CsV3O6(SeO3)2 (P63): calculated and measured properties

Volume: experiment: 14.33 Å³/atom (298 K, diffraction) | calculated: DFT (r2SCAN) 14.32 Å³/atom; r²SCAN+U 14.32 Å³/atom